Simulation summary

formula	space group	functional	remark	result	measured
InSb2S4Cl	C2/m	r²SCANh	-	calculated minimum direct band gap 2.32 eV	band gap 1.8 eV (UV-vis diffuse reflectance)
RbCaF3	Pm-3m	rev-vdW-DF2	-	volume 18 Å^3/atom	volume 17.56 Å³/atom (diffraction)
KYbW2O8	C2/c	PBEsol	-	net spin moment 0.1 μB per atom	-
inverse spinel magnesium ferrite	Imma	revPBE+D3	D3 may have made this false; in the model cell's axes, which needn't be the real crystal's	single-crystal elastic constant C11 253 GPa; single-crystal elastic constant C12 97.9 GPa; single-crystal elastic constant C13 111 GPa; single-crystal elastic constant C33 231 GPa; single-crystal elastic constant C44 87.0 GPa; single-crystal elastic constant C66 53.7 GPa	-
Cd12Ge17B8O58	P-4	MS2	-	volume 11 Å^3/atom	volume 11.02 Å³/atom (293 K, diffraction)
antifluorite disodium telluride	-	vdW-DF2	-	heat of formation -1.1 eV atom⁻¹	formation enthalpy -353 kJ/mol (cubic, 298 K)
α-CsCl	Pm-3m	rev-vdW-DF2	-	bulk modulus B0 19 GPa	bulk modulus 18.01 GPa
bixbyite gadolinium sesquioxide	-	revPBE	-	volume 16 Å^3/atom	volume 15.80 Å³/atom (293 K, diffraction)